Compound	Space group	Case	Functional	Remark	Calculated min. direct gap [eV]	expt.
CuInBr4	C2/m	+1.2% biaxial strain in the (100) plane	HSE06	doubtful: the differences between the cells may be largely numerical noise or rounding	1.023	-
CuAuBi2Te6	Cm	+2.4% uniaxial strain along [001]	HISS+SOC	doubtful: the gap is so narrow that the bands may be crossed or inverted	0.142	-
Y2O3	Pbca	-	HSE06	-	6.129	Y2O3 (cubic bixbyite, Ia-3): optical gap 5.71 eV (powder, diffuse reflectance)
B2GaAl2N5	I-4m2	-	LDA	-	3.206	-